At the PBE0-D3(BJ)//ωB97X-D3(BJ) level, gaseous GaMe(NMe2)2 (name: bis(dimethylamido)(methyl)gallium) (remark: not checked against measurements; the ion is at best metastable) shows an adiabatic electron affinity of -0.05 eV and a vertical detachment energy (VDE) of the anion of 0.78 eV.

According to RPBE//rev-vdW-DF2, SiF* on Ru/Si-terminated RuSi(110) (CsCl-type) (0.97 nm² surface supercell) (remark: not checked against measurements; the surface itself rearranges; at best metastable in rev-vdW-DF2) has a Ē_f per adsorbate (θ = 14.4 nm⁻², zero of energy: HF(g), SiH₄(g), H₂(g)) of -0.53 eV.

At the r2SCAN+rVV10 level, Hf₀.₅Zr₀.₅O₂, tetragonal, S.G. P42/nmc, 6.25% of cation sites occupied by Ti (coherent with the (111) plane of the polar phase at +2% biaxial strain, in its own most stable orientation, one SQS supercell (Hf₁₅Zr₁₅Ti₂O₆₄)) (remark: not checked against measurements; the tetragonal cell is distorted, and is tetragonal only on average) shows a mean optical dielectric constant of 4.95.

According to r2SCAN+rVV10, Ni-for-S substitution in a freestanding 2H-phase WS₂ monolayer (remark: not checked against measurements) has a formation energy when neutral (from fcc Ni and α-S) of 3.70 eV.

At the rev-vdW-DF2 level, the reaction Ta(N(CH3)2)4N* → Ta(N(CH3)2)3N* + N(CH3)2* on N-terminated ε-TaN(10-11) (remark: this method puts whole depositions too far uphill) shows a reaction energy with each species adsorbed separately of -1.79 eV.

According to r2SCAN, L10 PtZn in P4/mmm has a lattice parameter a of 2.8535 Å and a c-axis length of 3.4755 Å. In experiments on PtZn (P4/mmm), a = 2.864, c = 3.51 Å (diffraction).

According to transition-state theory on rev-vdW-DF2//r2SCAN+rVV10, the reaction Ru(tmm)(CO)3 → C7H5O3Ru* + H* (by C-H scission; Ru(tmm)(CO)3 = tricarbonyl(trimethylenemethane)ruthenium) at a full inhibitor layer of CF3COOH (bound by CF3COOH → C2O2F3* + ½ H2; 6.3 per nm²) on clean ruthenium (0001) surface (A = 1.57 nm², P = 10 Pa) (remark: not checked against measurements; a surface atom is drawn up, over an unknown barrier; from a constrained structure, not a true saddle; the inhibitors move aside, over an unknown barrier; with estimated vibrations) has a base-10 logarithm of the unimolecular rate constant from the adsorbed state in s⁻¹ at 250 °C of -57.2.

According to rev-vdW-DF2, SiOCH(CH₂N(CH₃)₂)(CH₃)/Ni(111) has a shortest N–Ni bond length between adsorbate and surface of 2.23 Å, a shortest Si–Ni bond length between adsorbate and surface of 2.16 Å, a longest carbon-carbon bond length in the adsorbate of 1.54 Å, a longest C–N bond in the adsorbed species of 1.49 Å, an intramolecular C–O bond length of the adsorbed species of 1.46 Å and an intramolecular O–Si bond length of the adsorbed species of 1.65 Å.

According to r2SCAN, In solute at the Σ5(310)[001] STGB in fcc Cu (most stable site, solute coverage of 1 atom per 0.81 nm²) has a distance from the In solute to the nearest Cu atom of 2.69 Å, a net atomic charge of the In solute (Bader) of 0.53 e and a Voronoi polyhedral volume of the In solute atom of 15.2 Å³.

According to r2SCAN, IrGa₂ in Cmcm (lattice constants a < c < b) has a lattice parameter a of 3.887 Å, a b-axis length of 12.995 Å and a c-axis length of 10.905 Å. When it is measured, a = 3.902, b = 12.992, c = 10.881 Å (diffraction, on the paper's own axes).

At the HSE06 ΔSCF level, a Si atom (bonded to 1 H at 1.75 Å and 3 C at 1.82 to 1.86 Å; bonded to the added H; 6.0 Å into the 4H-SiC from the interface at the Si face (0001) of 4H-SiC) at interstitial H (charge +1; 4.5 Å into the 4H-SiC from the interface at the Si face (0001) of 4H-SiC) in a stack of nitrided SiO₂/4H-SiC (polar faces) (remark: atoms' shifts narrowly missed their lab check; one small model of the interface; the frozen core made Si's shifts 12% too large in test molecules) shows a Si 2p XPS chemical shift from the mean binding energy in the defect-free 4H-SiC interior of 1.18 eV.

At the LDA level, w-Al₀.₇₅Sc₀.₂₅N:(Be,O) with Be substituting 2.08% of cations and O substituting 2.08% of anions (zero stress, one Al₃₅Sc₁₂BeN₄₇O special quasirandom structure (SQS), single-domain) (remark: not checked against measurements) shows a piezoelectric coefficient e33 of 2.52 C m⁻², a piezoelectric coefficient e31 of -0.76 C m⁻², a piezoelectric coefficient e15 of -0.27 C m⁻² and an e31,f piezoelectric coefficient of a substrate-clamped film of -2.27 C m⁻².

According to HSE06 on r2SCAN geometries, an O atom (bonded to 2 In, 1 Ga and 1 Zn; 3.10 Å from the defect) at an O vacancy (charge 0; the missing O was bonded to 2 In and 1 Ga; nearest metals Ga at 1.2 Å, In at 1.8 Å, In at 2.6 Å, Ga at 3.3 Å and Zn at 3.6 Å) in low-density a-InGaZnO₄ (ρ = 5.53 g/cm³) (remark: such values missed their lab check; a learned potential made the glass) has a ¹⁷O quadrupolar coupling constant C_Q of -3.26 MHz.

According to r2SCAN-D4//ωB97X-D3(BJ), the gas-phase dissociative electron attachment e⁻ + PH2(SiMe3) → PH(SiMe3) + H⁻ (remark: not checked against measurements) has a 0 K thermochemical threshold energy of 2.67 eV.

According to r2SCAN with HSE06 band edges, a phosphorus substitutional on aluminum in aluminium arsenide (remark: such peaks were too low in GaN) has a luminescence band maximum for radiative capture of a hole by the defect with charge 0 of 1.02 eV.

According to r2SCAN+rVV10, a free-standing θ-Al₂O₃(001) slab (C2/m) with 6 cation layers (indices based on a 11.8 × 2.9 × 5.6 Å unit cell, 2×1 supercell, coverage of 5 H₂O per 34 Å² on each side) (remark: not checked against measurements) has a mean QTAIM charge of the cations in cation plane 1 from the surface (top and bottom averaged) of 2.51 e, a mean QTAIM charge of the cations in cation plane 2 from the surface (top and bottom averaged) of 2.50 e and a mean QTAIM charge of the cations in cation plane 3 from the surface (top and bottom averaged) of 2.50 e.

At the harmonic transition-state theory on optB88-vdW//rev-vdW-DF2 level, the reaction SiH4* + Cl* → SiH3* + HCl* on Si-terminated C54-TiSi2(111) (remark: the same calculation in rev-vdW-DF2 missed its lab check on barriers; a pose with a barely broken bond is lower) shows a lg(kf/s⁻¹) at 200 °C, site-normalised, unit coverages of 0.6, a lg(kf/s⁻¹) at 300 °C, site-normalised, unit coverages of 2.3 and a lg(kf/s⁻¹) at 400 °C, site-normalised, unit coverages of 3.5.

According to r2SCAN, an In atom (bonded to 6 O at 2.08 to 2.28 Å) in amorphous 2:3:1 indium-gallium-zinc oxide (pristine, quenched model 2) (remark: such values missed their lab check, which had only other elements; a learned potential made the glass) has a quadrupole coupling constant C_Q of ¹¹⁵In of 190 MHz and an EFG asymmetry parameter η of 0.32.

According to PBEsol ΔSCF on r2SCAN+rVV10 geometries, a surface O atom (bonded to 3 Ti; 2.5 Å below the surface's top heavy atom; one of 6 alike) of fluorinated anatase TiO2(101), with 5.2 terminal F and 5.2 bridging F per nm² (remark: its lab check passed, but had no case like this) has an EB(O 1s) (E_vac = 0, calibrated to one experimental line) of 537.54 eV and an O 1s relative binding energy (substrate line set to zero) of 0.28 eV.

At the r2SCAN+rVV10 level, the reaction O-[C3H9Si]* + Hf(OtBu)4 → O-Hf(OtBu)3* + [C3H9Si]OtBu (Hf(OtBu)4 = tetrakis(tert-butoxo)hafnium) at a full inhibitor layer of (dimethylamino)trimethylsilane (bound by SiMe3(NMe2) + H* → SiC3H9* + C2H7N; 2.5 per nm²), less one molecule per cell, on amorphous HfO₂ with 6.7×10¹⁴ OH/cm² (1.19 nm² surface unit cell) (remark: not checked against measurements; an unconfirmed saddle; one patch of a glass that a learned potential made) shows a ΔETS (vs. separated reactants) of 0.60 eV.

According to ωB97X-D3(BJ), gaseous Ru(O2CH)3 (name: tris(formato)ruthenium) has a distance between the central Ru atom and a coordinating O atom of 2.069 Å, a smallest angle subtended at ruthenium by two bonded oxygen atoms of 63 deg and a θ_max(O–Ru–O) of 167 deg.

At the B2GP-PLYP-D3(BJ)//ωB97X-D3(BJ) level, the gas-phase dissociative ionization e⁻ + SiH3(iPr-amd) → SiH2(iPr-amd) + H⁺ + 2 e⁻ (iPr-amd: N,N'-diisopropylacetamidinato) (remark: not checked against measurements) shows a 0 K thermochemical threshold energy of 17.25 eV.

According to rev-vdW-DF2, Sn(NMe2)4 adsorbed on W(110), with half a layer of O in threefold hollows (2×1) (non-dissociative adsorption, θ = 0.88 nm⁻²) (remark: at best metastable, as a reacted form is lower in r2SCAN+rVV10) has a shortest bond from adsorbate N to surface W of 2.33 Å.

According to transition-state theory on optB88-vdW//r2SCAN+rVV10, the reaction [CH3O3S]* + Ru(tmm)(CO)3 → [CH3O3S]Ru(tmm)(CO)2* + CO (Ru(tmm)(CO)3 = tricarbonyl(trimethylenemethane)ruthenium) at a full inhibitor layer of methanesulfonic acid (bound by MeSO3H + NH2* → CH3SO3* + NH3; 3.4 per nm²) on amorphous Si₃N₄ with 4.3×10¹⁴ cm⁻² NH₂ and 4.3×10¹⁴ cm⁻² NH (A = 1.16 nm², P = 10 Pa) (remark: not checked against measurements; an unconfirmed saddle; its edge-sharing tetrahedra may be unusually reactive; one patch of a glass that a learned potential made; the slab has a lower form; with estimated vibrations) has an activation energy for reaction out of the adsorbed state from the Arrhenius equation at 250 °C of 1.87 eV, a base-10 logarithm of the unimolecular rate constant from the adsorbed state in s⁻¹ at 250 °C of -4.5, a log10 of the backward rate constant (s⁻¹) at 250 °C of 9.8 and a log10 of the reaction probability per surface collision at 250 °C of -15.4.